Calculated properties

GGA-PBE run on orthorhombic PbCl2, (010) in-plane biaxial strain of +1.2% finished: directional harmonic mean hole mass ⟨1/mh*⟩⁻¹ = 2.777 m_e, total energy per atom referenced to zero strain = 0.626 meV per atom, avg. in-plane stress (+ = tension) = 0.289 GPa
MACE-MPA-0 (machine-learned potential) run on MgCdSn2O6 (space group R3), uniaxial [1-100] strain of +1% finished: total energy per atom referenced to zero strain = 0.720 meV per atom, uniaxial normal stress (compression negative) = 1.843 GPa
PW91 run on cubic perovskite CaRuO3 (remark: not the ground state) finished: magnetic moment per atom = 0.39 μ_B/atom
GGA-PBEsol run on In5GaNAs5 (space group Cm), +0.75% uniaxial strain along [001] finished: maximum distance from N to its first-shell neighbors = 1.984 Å, mean ε_trans = -0.255 %
r²SCAN run on CaSb2Co2O7 (space group C2) finished: largest on-site spin moment = 2.850 μ_B
revTPSS run on TaNbN2 (space group C2), -3.6% [100] uniaxial strain, lateral dimensions fixed finished: calculated bandgap energy = 0.38 eV
rev-vdW-DF2 run on portlandite (CaH2O2) finished: C13 = 12.63 GPa, C33 = 48.15 GPa, C44 = 13.28 GPa, Poisson's ratio from the Hill-averaged bulk and shear moduli = 0.247 [experiment: C13 8.9 GPa (single crystal, Brillouin scattering), C33 33.6 GPa (single crystal, Brillouin scattering), C44 12 GPa (portlandite, single crystal, Brillouin spectroscopy), Poisson's ratio 0.225 (portlandite, polycrystal average from single-crystal elastic constants, Brillouin spectroscopy)]
GGA-PBEsol run on LiAlO2 (space group P4_12_12), (001) in-plane biaxial strain of +0.8% finished: static dielectric constant ε0 = 6.2